We ran PET-OMat-S (machine-learned potential) on GaAl4P2As3 [No. 119] (-1.5% uniaxial strain along [110]) and found that its strain energy is 1.127 meV per atom and its σ_uniaxial (tensile > 0) is -1.094 GPa.

When CdCu2SiSe4 [No. 121] is calculated with DFT-LDA, the θD from the mean sound velocity is 266.6 K.

When MgPt4ZnSb [No. 123] is calculated with HSE12+SOC, the DOS within ~0.2 eV of EF is 0.222 states/eV per atom.

We ran RPA@r2SCAN on purple plague (AuAl2) [Fm-3m] and found that its heat of formation is -0.4 eV atom⁻¹. Experimentally, it has a formation enthalpy of -30.2 kcal/mol, or -0.437 eV/atom (298 K).

When IrPd3 [No. 221] is calculated with r2SCAN-L, the DOS within ~0.2 eV of EF is 1.544 states/eV per atom and the average Fermi velocity is 3.318 10⁵ m/s.

We ran BEEF-vdW on Cd3MgS2Te2 [No. 160] and found that its heat of formation is -0.7 eV atom⁻¹.

We ran hybrid DFT (HSE06) on 15R-carborundum [No. 160] (-1.6% uniaxial strain along [11-20]) and found that its computed direct band gap is 4.198 eV, its strain energy is 4.215 meV per atom and its σ_uniaxial (tensile > 0) is -8.295 GPa. Measurements on unstrained SiC (cubic, F-43m) find a smallest direct gap of 6.0 eV (300 K).

We ran DFT (r2SCAN) on BaCaBeSb2 [Cmc21] (at 2 GPa) and found that its volume is 29 Å^3/atom.

When Nb3Te2 [No. 139] is calculated with rev-vdW-DF2, the volume is 23 Å^3/atom.

When HgPtCl6 [No. 12] (+3% uniaxial strain along [001]) is calculated with rVV10, the volume is 25 Å^3/atom.

We ran DFT (r2SCAN) on W2Ru2GeSi7 [No. 99] and found that its volume is 13 Å^3/atom.

We ran DFT (PBEsol) on Ba3HfZrTiO9 [No. 156] (+1% biaxial strain in the (0001) plane) and found that its volume is 14 Å^3/atom.

We ran DFT (PBEsol) on CuAg2Ni3O6 [No. 12] and found that its net magnetic moment μ is 0.2 Bohr magnetons per atom.

We ran DFT (PBEsol) on Sc3CoPd2 [No. 123] and found that its compression modulus is 124 GPa.

When HfZrZnIn [No. 99] (on the lattice of HfTiZnIn) is calculated with HSE03, the DOS within ~0.2 eV of EF is 0.740 states/eV per atom and the average Fermi velocity is 3.299 10⁵ m/s.

When Sc3P2Se [No. 71] is calculated with DFT (r2SCAN), the heat of formation is -1.8 eV atom⁻¹.

When InGa3Sb2As2 [No. 38] is calculated with SevenNet-0 (machine-learned potential), the θD from the mean sound velocity is 200.7 K.

We ran PET-MAD-S 1.6 (machine-learned potential) on RbKZnO2 [No. 107] (remark: without LO-TO splitting) and found that its highest-frequency Γ mode without LO–TO splitting is 770 cm^-1.

When BeZnPb2As4 [No. 82] is calculated with MACE-MPA-0 (machine-learned potential), the elastic stiffness c44 is 27.76 GPa, the maximum zone-centre vibrational frequency of the computational cell is 514.0 cm^-1, the νH is 0.340, the aggregate compressional wave velocity VP is 3.611 km s⁻¹, the aggregate shear-wave velocity VS is 1.779 km s⁻¹ and the θD from the mean sound velocity is 202.7 K.

When Rh4NiAu [No. 123] is calculated with DFT (r2SCAN), the lattice parameter a is 2.716 angstrom, the lattice constant c is 11.27 angstrom, the mass per unit volume is 13.33 g/cm³ and the mean NN distance is 2.616 angstrom.

We ran DFT (r2SCAN) on AsSeBr [No. 11] (on the lattice of AsSeCl) and found that its computed bandgap is 1.2 eV.

When YScSi [P4/nmm] is calculated with DFT-LDA, the DOS within ~0.2 eV of EF is 1.284 states/eV per atom.

When LaAu2Sn2 [No. 139] is calculated with MS0, the DOS within ~0.2 eV of EF is 0.322 states/eV per atom.

We ran DFT-LDA on PtNi4 [No. 87] and found that its net magnetic moment μ is 0.6 Bohr magnetons per atom.

When In2O3 [C2/m] is calculated with r2SCAN+D4, the computed direct band gap is 1.367 eV. When In2O3 (bixbyite, Ia-3) is measured, the optical gap is 3.71 eV.

We ran optPBE-vdW on ZrSiO4 [P63mc] and found that its volume is 24 Å^3/atom. As measured, ZrSiO4 (I41/amd) has a volume of 10.90 Å³/atom (diffraction).

We ran HSE06+D3(BJ) on InAlTe3 [No. 12] and found that its maximum zone-centre vibrational frequency of the computational cell is 348.6 cm^-1.

We ran DFT (r2SCAN) on Sn7Ge3Si2 [No. 156] and found that its heat of formation is 0.1 eV atom⁻¹.

When Zr2GaSb3 [No. 115] is calculated with DFT (r2SCAN), the DOS within ~0.2 eV of EF is 0.334 states/eV per atom.

When KNa2PO3S [No. 8] (-1.5% biaxial strain in the (001) plane) is calculated with DFT (PBEsol), the εs is 7.

When LaIr2Al2 [No. 139] is calculated with DFT (PBEsol), the room-temperature resistivity is 19 μΩ-cm.

When Ag4Al [No. 71] is calculated with AM05, the volume is 16 Å^3/atom.